LAK predicts that Mn₂RuC₆P₆ in P3̄1m (remark: not the ground state) has a calculated band gap of 0.2 eV. HISS predicts that fcc Au (uniaxial strain ∥ [001]: -3%) has a calculated band gap of 0.0 eV. As measured, unstrained Au (Fm-3m) has a band gap of 0 eV (a metal, no gap). HSE06 hybrid DFT gives Ca2CuSi in Amm2 (on the lattice of Ca2IrSi) a calculated band gap of 0.0 eV. DFT-LDA predicts that BaAlSn in P-6m2 has a calculated band gap of 0.0 eV. HSE06 hybrid DFT gives Ta₄Mo in P1̄ a calculated band gap of 0.0 eV. DFT-LDA gives Cu₂MnI₄ in I4̄2m a calculated band gap of 1.3 eV. HSE06 hybrid DFT gives TiSiC₂ in R3m a calculated band gap of 2.1 eV. WC gives HgBe₇S₅Se₃ in P3m1 a calculated band gap of 1.1 eV.